First-principles data

According to GGA-PBEsol, Ru₂Y₅Ge (I4/mcm) (wavelength: 633, thickness: 10) has a yellowness b* of 1, a chroma C* of 2, a share of sunlight that a flat surface absorbs of 40 %, a transmittance of daylight through a film 10 nm thick of 22 %, a width of the hyperbolic range of photon energy of 0.00 eV and a contrast of the reflectance between polarisations at 633 nm of 7 points.

At the r2SCAN+rVV10 with independent particles and HSE06's gap, at long wavelengths level, γ-SnF₂ shows a long-wave birefringence by independent particles of 0.026 and a long-wave refractive index by independent particles of 1.85.

According to r²SCAN, ThSr₂Te₄ (Cmmm) has a volume of 42.0 Å³/atom.

According to r²SCAN, KIO2F2 (Pca21) has a volume of 17.5 Å³/atom. Experiment gives it a volume of 17.53 Å³/atom (diffraction).

At the r2SCAN+rVV10 level, Be₂NaKF₆ (P1̄) shows a formation energy of -3.36 eV/atom.

According to Boltzmann equation in PBEsol, delafossite CuRhO2 (R-3m) (temperature: 300) has a mean lattice thermal conductivity at 300 K by the Boltzmann equation in PBEsol of 62.49 W/(m K), a lattice thermal conductivity in its worst direction at 300 K by the Boltzmann equation in PBEsol of 59.85 W/(m K), a ratio of the best direction's lattice thermal conductivity to the worst's at 300 K by the Boltzmann equation in PBEsol of 1.07, a mean width of the phonons, as a share of their frequency, at 300 K by the Boltzmann equation in PBEsol of 1.0 % and a share of the lattice thermal conductivity that is tunnelling between modes at 300 K by the Boltzmann equation in PBEsol of 0.0 %.

At the r²SCAN level, TaTlSe₂ (P6̄m2) shows a density of 9.00 g/cm³, an energy above competing phases of 17 meV/atom, a cohesive energy of 4.53 eV/atom and a states at Fermi level of 0.47 per eV per atom.

According to GGA-PBEsol, InCdLiS₂ (R3m) has a formation energy of -0.75 eV/atom.